{"compound": "Cd3B2Ge3C2", "space_group": "P-6m2", "system": "at 6 GPa", "method": "LDA", "DOS near EF (about ±0.2 eV) [states/eV per atom]": 0.316}
{"compound": "L12 Fe3Pt", "space_group": "Pm-3m", "system": "at 9 GPa", "method": "r²SCAN", "DOS near EF (about ±0.2 eV) [states/eV per atom]": 0.964, "spin polarisation of the electronic states near the Fermi level [%]": -68.89, "maximum local spin moment [Bohr magnetons]": 2.982, "lab value": "Fe3Pt (ordered fcc, Pm-3m) at ambient pressure: ordered moment 2.7 μB (for Fe)"}
{"compound": "RbN₂", "space_group": "No. 139", "system": "+1.5% biaxial strain in the (100) plane", "method": "PBEsol", "DOS near EF (about ±0.2 eV) [states/eV per atom]": 0.655, "mean magnitude of the group velocity on the Fermi surface [10⁵ m/s]": 3.317, "E_strained − E_unstrained [meV per atom]": 1.098, "average in-plane stress (tensile positive) [GPa]": 0.618}
{"compound": "bcc elemental iron", "method": "revPBE", "DOS near EF (about ±0.2 eV) [states/eV per atom]": 0.981, "mean magnitude of the group velocity on the Fermi surface [10⁵ m/s]": 3.819, "spin polarisation of the electronic states near the Fermi level [%]": 43.87, "maximum local spin moment [Bohr magnetons]": 2.283, "lab value": "ordered moment 2.22 μB (bcc, for Fe, polarised neutron diffraction)"}
{"compound": "Ge₂SbGaTe₅", "space_group": "No. 156", "method": "rev-vdW-DF2", "DOS near EF (about ±0.2 eV) [states/eV per atom]": 0.299}
{"compound": "rocksalt columbium carbide", "method": "PBE", "DOS near EF (about ±0.2 eV) [states/eV per atom]": 0.371, "mean magnitude of the group velocity on the Fermi surface [10⁵ m/s]": 7.994, "Voigt–Reuss–Hill shear modulus [GPa]": 208.0, "VRH Young's modulus [GPa]": 507.4, "stiffness matrix element C11 [GPa]": 665.3, "stiffness matrix element C12 [GPa]": 120.2, "lab value": "shear modulus 200 GPa (cubic, 293 K), Young's modulus 580 GPa, C11 620 GPa (rock salt, single crystal), C12 200 GPa (rock salt, single crystal)"}
{"compound": "FeCoMnNi", "space_group": "No. 99", "method": "LDA", "DOS near EF (about ±0.2 eV) [states/eV per atom]": 1.030, "spin polarisation of the electronic states near the Fermi level [%]": -58.99, "maximum local spin moment [Bohr magnetons]": 3.183}
{"compound": "Li2Sn2C3", "space_group": "R3m", "system": "at 2 GPa", "method": "PBEsol", "DOS near EF (about ±0.2 eV) [states/eV per atom]": 0.319}
{"compound": "Mn6GaAl", "space_group": "Cmmm", "system": "+2.4% biaxial strain in the (001) plane, other dimensions held", "method": "PBEsol", "DOS near EF (about ±0.2 eV) [states/eV per atom]": 0.886, "spin polarisation of the electronic states near the Fermi level [%]": -52.32, "maximum local spin moment [Bohr magnetons]": 2.720, "average in-plane stress (tensile positive) [GPa]": 7.635}
{"compound": "body-centered cubic wolfram", "method": "r²SCAN", "DOS near EF (about ±0.2 eV) [states/eV per atom]": 0.388, "mean magnitude of the group velocity on the Fermi surface [10⁵ m/s]": 8.538, "Voigt–Reuss–Hill shear modulus [GPa]": 159.2, "VRH Young's modulus [GPa]": 409.6, "stiffness matrix element C11 [GPa]": 547.6, "stiffness matrix element C12 [GPa]": 206.2, "lab value": "shear modulus 151.4 GPa (single crystal, maximum over crystal directions), Young's modulus 410 GPa (bcc, 293 K), C11 512.6 GPa (single crystal, 293 K, ultrasonic), C12 204.37 GPa (cubic, single crystal, 297 K)"}
{"compound": "Ta₃NbC₃Si", "space_group": "No. 71", "method": "r²SCAN", "DOS near EF (about ±0.2 eV) [states/eV per atom]": 0.414}
{"compound": "B2 TiAu", "space_group": "No. 221", "method": "TPSS", "DOS near EF (about ±0.2 eV) [states/eV per atom]": 1.043, "mean magnitude of the group velocity on the Fermi surface [10⁵ m/s]": 2.984, "spin polarisation of the electronic states near the Fermi level [%]": 18.11, "maximum local spin moment [Bohr magnetons]": 0.744, "lab value": "TiAu (Pmma): ordered moment 0.15 μB (for Ti, at 2 K, by neutron diffraction, on a polycrystal)"}
{"compound": "Ti₃VAl₂C₂", "space_group": "No. 156", "system": "+1% biaxial strain in the (0001) plane", "method": "TPSS", "DOS near EF (about ±0.2 eV) [states/eV per atom]": 0.443}
{"compound": "TaNb3N4", "space_group": "Cmmm", "method": "PBE", "DOS near EF (about ±0.2 eV) [states/eV per atom]": 0.466}
{"compound": "CeLaTa₂Se₂", "space_group": "No. 99", "method": "PBE", "DOS near EF (about ±0.2 eV) [states/eV per atom]": 1.352}
{"compound": "BaSrFeBiO6", "space_group": "F-43m", "method": "PBE", "remark": "not the ground state; doubtful", "DOS near EF (about ±0.2 eV) [states/eV per atom]": 0.070, "spin polarisation of the electronic states near the Fermi level [%]": -70.63}
{"compound": "CoNiGe2Si2", "space_group": "R-3m", "system": "+2.25% shear strain between [1-100] and [0001]", "method": "PW91", "DOS near EF (about ±0.2 eV) [states/eV per atom]": 0.254, "E_strained − E_unstrained [meV per atom]": 1.112, "shear stress τ [GPa]": 1.070}
{"compound": "IrGe", "space_group": "Pnma", "system": "+1% biaxial strain in the (001) plane", "method": "WC", "DOS near EF (about ±0.2 eV) [states/eV per atom]": 0.552}
{"compound": "lanthanum hexaboride", "space_group": "No. 221", "system": "at 4 GPa", "method": "rSCAN", "DOS near EF (about ±0.2 eV) [states/eV per atom]": 0.121}
{"compound": "D03 Fe₃Ga", "method": "r²SCAN", "DOS near EF (about ±0.2 eV) [states/eV per atom]": 0.950, "mean magnitude of the group velocity on the Fermi surface [10⁵ m/s]": 2.894, "spin polarisation of the electronic states near the Fermi level [%]": -65.37, "maximum local spin moment [Bohr magnetons]": 2.666, "lab value": "ordered moment 1.5 μB (for Fe, 298 K, site A)"}
{"compound": "rocksalt titanium(III) nitride", "space_group": "No. 225", "system": "+0.75% biaxial strain in the (001) plane", "method": "LDA", "DOS near EF (about ±0.2 eV) [states/eV per atom]": 0.400, "mean magnitude of the group velocity on the Fermi surface [10⁵ m/s]": 7.345, "E_strained − E_unstrained [meV per atom]": 2.420, "average in-plane stress (tensile positive) [GPa]": 5.356}
{"compound": "ordered PtNiGe₀.₅Si₁.₅", "space_group": "No. 6", "system": "+1% uniaxial strain along [010]", "method": "PBE", "DOS near EF (about ±0.2 eV) [states/eV per atom]": 0.240}
{"compound": "HfZrCN", "space_group": "No. 11", "system": "+2.25% shear strain between [100] and [010]", "method": "PBEsol", "DOS near EF (about ±0.2 eV) [states/eV per atom]": 0.256, "E_strained − E_unstrained [meV per atom]": 3.558, "shear stress τ [GPa]": 4.214}
{"compound": "RuNiGe₂", "space_group": "No. 123", "system": "-1.5% biaxial strain in the (001) plane", "method": "MS2", "DOS near EF (about ±0.2 eV) [states/eV per atom]": 0.420}